Computed values

With PET-OMAD-S (machine-learned potential), we obtain for LaRu3B2 (space group P6/mmm) an elastic constant C44 of 82.77 GPa, a highest zone-centre vibration of the computed cell of 662.7 cm⁻¹, a Poisson's ratio (Hill average) of 0.334, a longitudinal speed of sound in a polycrystal of 5.746 km/s, a transverse speed of sound in a polycrystal of 2.869 km/s and an elastic Debye temperature of 404.0 K. With GGA-PBEsol, we obtain for In2AlNAs2 (space group I-4m2) an elastic constant C44 of 42.43 GPa, a Poisson's ratio (Hill average) of 0.314, a Vickers hardness (empirical estimate) of 5.085 GPa, a longitudinal speed of sound in a polycrystal of 4.804 km/s, a transverse speed of sound in a polycrystal of 2.504 km/s and an elastic Debye temperature of 299.2 K. Calculations on GaB2As2Sb (space group I-4m2) with PET-OMat-S (machine-learned potential) yield an elastic constant C44 of 74.23 GPa, a Poisson's ratio (Hill average) of 0.216, a Vickers hardness (empirical estimate) of 9.329 GPa, a longitudinal speed of sound in a polycrystal of 5.612 km/s, a transverse speed of sound in a polycrystal of 3.378 km/s and an elastic Debye temperature of 420.1 K. With rev-vdW-DF2, we obtain for 2H graphite (carbon) (at 4 GPa) an elastic constant C44 of 10.23 GPa and a Poisson's ratio (Hill average) of 0.218. Experimentally, C (P63/mmc) at ambient pressure has a C44 of 4.95 GPa (single crystal, 300 K). Experimentally, C (graphite, P63/mmc) at ambient pressure has a Poisson's ratio of 0.31 (polycrystal, 298 K, isotropic graphite, extrapolated to zero porosity). Calculations on Sn3STe2 (space group P-3m1) with GGA-PBEsol yield an elastic constant C44 of 50.68 GPa, a Poisson's ratio (Hill average) of 0.253, a longitudinal speed of sound in a polycrystal of 3.815 km/s, a transverse speed of sound in a polycrystal of 2.193 km/s and an elastic Debye temperature of 237.7 K. Calculations on InGaAlP3 (space group P3m1) with PET-OMAD-S (machine-learned potential) yield an elastic constant C44 of 31.43 GPa, a Poisson's ratio (Hill average) of 0.289, a Vickers hardness (empirical estimate) of 5.500 GPa, a longitudinal speed of sound in a polycrystal of 5.651 km/s, a transverse speed of sound in a polycrystal of 3.079 km/s and an elastic Debye temperature of 365.3 K. Calculations on AlB2N2P (space group P3m1) with GGA-PBEsol yield an elastic constant C44 of 83.97 GPa, a Poisson's ratio (Hill average) of 0.282, a longitudinal speed of sound in a polycrystal of 10.42 km/s, a transverse speed of sound in a polycrystal of 5.743 km/s and an elastic Debye temperature of 899.5 K. Calculations on ScInN2 (space group P3m1) with PET-OMat-S (machine-learned potential) yield an elastic constant C44 of 57.24 GPa, a Poisson's ratio (Hill average) of 0.335, a longitudinal speed of sound in a polycrystal of 5.965 km/s, a transverse speed of sound in a polycrystal of 2.971 km/s and an elastic Debye temperature of 400.4 K. With GGA-PBEsol, we obtain for lithium aluminide (LiAl) (space group Fd-3m) (lattice parameters set to LiZn values) an elastic constant C44 of 77.80 GPa, a Drude plasma energy (mean over directions) of 2.922 eV, a resistivity times mean free path, ρλ (mean over directions) of 31.80 10⁻¹⁶ Ω m², a Poisson's ratio (Hill average) of 0.251, a longitudinal speed of sound in a polycrystal of 8.398 km/s and a transverse speed of sound in a polycrystal of 4.840 km/s. With GGA-PBE, we obtain for CuY (space group Pm-3m) an elastic constant C44 of 36.58 GPa, a Poisson's ratio (Hill average) of 0.285, a longitudinal speed of sound in a polycrystal of 4.411 km/s, a transverse speed of sound in a polycrystal of 2.421 km/s and an elastic Debye temperature of 290.8 K. As measured, it has a C44 of 32.3 GPa (300 K, experiment quoted from Morris et al. 2004) and a Poisson's ratio of 0.3 (from measured elastic constants). As measured, CuY (Pnma) has a Debye temperature of 260 K (calorimetric, calorimetry 2-80 K). With SevenNet-0 (machine-learned potential), we obtain for AgCuAl3 (space group P3m1) an elastic constant C44 of 14.69 GPa, a Poisson's ratio (Hill average) of 0.457, a longitudinal speed of sound in a polycrystal of 4.533 km/s, a transverse speed of sound in a polycrystal of 1.270 km/s and an elastic Debye temperature of 169.0 K. With PET-OMAD-S (machine-learned potential), we obtain for chalcopyrite CGSe an elastic constant C44 of 38.16 GPa, a Poisson's ratio (Hill average) of 0.320, a longitudinal speed of sound in a polycrystal of 4.286 km/s, a transverse speed of sound in a polycrystal of 2.204 km/s and an elastic Debye temperature of 264.3 K. As measured, it has a Debye temperature of 275 K (chalcopyrite). With PET-OMAD-S (machine-learned potential), we obtain for stishovite (SiO2) (space group P42/mnm) an elastic constant C44 of 236.2 GPa, a highest zone-centre vibration of the computed cell of 911.3 cm⁻¹, a Poisson's ratio (Hill average) of 0.208, a longitudinal speed of sound in a polycrystal of 11.43 km/s, a transverse speed of sound in a polycrystal of 6.936 km/s and an elastic Debye temperature of 1147 K. In experiments on it, the C44 is 252 GPa (stishovite (rutile structure), 298 K), the Poisson's ratio is 0.217 (stishovite, 298 K, isotropic aggregate average from single-crystal elastic constants), the longitudinal speed of sound is 11.7 km/s (stishovite, 298 K, isotropic average from elastic moduli), the transverse speed of sound is 7.36 km/s (stishovite, 298 K, isotropic average from elastic moduli) and the Debye temperature is 1217 K (stishovite, from elastic constants, from room-temperature mean sound velocity). With GGA-PBEsol, we obtain for MoRu2Al (space group Fm-3m) an elastic constant C44 of 118.8 GPa, a Drude plasma energy (mean over directions) of 3.780 eV, a resistivity times mean free path, ρλ (mean over directions) of 10.61 10⁻¹⁶ Ω m², a Poisson's ratio (Hill average) of 0.338, a longitudinal speed of sound in a polycrystal of 6.358 km/s and a transverse speed of sound in a polycrystal of 3.144 km/s. With GGA-PBEsol, we obtain for AuIn2 (space group Fm-3m) (at 3 GPa) an elastic constant C44 of 27.91 GPa, a Poisson's ratio (Hill average) of 0.374, a longitudinal speed of sound in a polycrystal of 3.382 km/s, a transverse speed of sound in a polycrystal of 1.519 km/s and an elastic Debye temperature of 181.2 K. In experiments on AuIn2 (Fm-3m) at ambient pressure, the Debye temperature is 187 K. Calculations on HgZn2SSe2 (space group I-4m2) with PET-OMAD-S (machine-learned potential) yield an elastic constant C44 of 32.51 GPa, a Poisson's ratio (Hill average) of 0.333, a longitudinal speed of sound in a polycrystal of 3.879 km/s, a transverse speed of sound in a polycrystal of 1.943 km/s and an elastic Debye temperature of 227.6 K. Calculations on K4ZnP2 (space group R-3m) with PET-OMAD-S (machine-learned potential) yield an elastic constant C44 of 4.84 GPa, a Poisson's ratio (Hill average) of 0.298, a longitudinal speed of sound in a polycrystal of 3.759 km/s, a transverse speed of sound in a polycrystal of 2.018 km/s and an elastic Debye temperature of 208.8 K. With GFN1-xTB (tight binding), we obtain for In2PAs (space group R-3m) an elastic constant C44 of 95.92 GPa, a Poisson's ratio (Hill average) of 0.316, a longitudinal speed of sound in a polycrystal of 4.591 km/s, a transverse speed of sound in a polycrystal of 2.381 km/s and an elastic Debye temperature of 294.3 K. With MACE-MPA-0 (machine-learned potential), we obtain for ZrTaGe2 (space group P4/mmm) an elastic constant C44 of 31.25 GPa, a Poisson's ratio (Hill average) of 0.300, a longitudinal speed of sound in a polycrystal of 4.866 km/s, a transverse speed of sound in a polycrystal of 2.599 km/s and an elastic Debye temperature of 324.5 K. Calculations on MgO (space group Fm-3m) (at 4.5 GPa) with GGA-PBE yield an elastic constant C44 of 148.2 GPa, a Poisson's ratio (Hill average) of 0.195, a longitudinal speed of sound in a polycrystal of 9.805 km/s, a transverse speed of sound in a polycrystal of 6.034 km/s and an elastic Debye temperature of 942.7 K. In the lab, MgO (Fm-3m) at ambient pressure shows a C44 of 156.13 GPa (single crystal, 298 K). In the lab, MgO (cubic, Fm-3m) at ambient pressure shows a Poisson's ratio of 0.18. In the lab, MgO (periclase, Fm-3m) at ambient pressure shows a Debye temperature of 946 K (single crystal). In the lab, MgO (rock salt, Fm-3m) at ambient pressure shows a longitudinal speed of sound of 9.709 km/s (293 K, Hill average of single-crystal constants, resonance) and a transverse speed of sound of 6.04 km/s (polycrystal). With PET-OMAD-S (machine-learned potential), we obtain for AuInO2 (space group P6_3/mmc) an elastic constant C44 of 22.24 GPa, a Poisson's ratio (Hill average) of 0.366, a longitudinal speed of sound in a polycrystal of 4.345 km/s, a transverse speed of sound in a polycrystal of 1.997 km/s and an elastic Debye temperature of 273.9 K. Calculations on TiVCN (space group P3m1) with PET-OMat-S (machine-learned potential) yield an elastic constant C44 of 115.2 GPa, a Poisson's ratio (Hill average) of 0.250, a longitudinal speed of sound in a polycrystal of 9.535 km/s, a transverse speed of sound in a polycrystal of 5.507 km/s and an elastic Debye temperature of 858.6 K. Calculations on HfZrCSi (space group P4/mmm) with SevenNet-0 (machine-learned potential) yield an elastic constant C44 of 55.69 GPa, a Poisson's ratio (Hill average) of 0.279, a longitudinal speed of sound in a polycrystal of 5.916 km/s, a transverse speed of sound in a polycrystal of 3.274 km/s and an elastic Debye temperature of 425.2 K. Calculations on BeZnSeTe (space group P3m1) with PET-MAD-S 1.6 (machine-learned potential) yield an elastic constant C44 of 28.97 GPa, a Poisson's ratio (Hill average) of 0.250, a longitudinal speed of sound in a polycrystal of 4.486 km/s, a transverse speed of sound in a polycrystal of 2.590 km/s and an elastic Debye temperature of 302.2 K.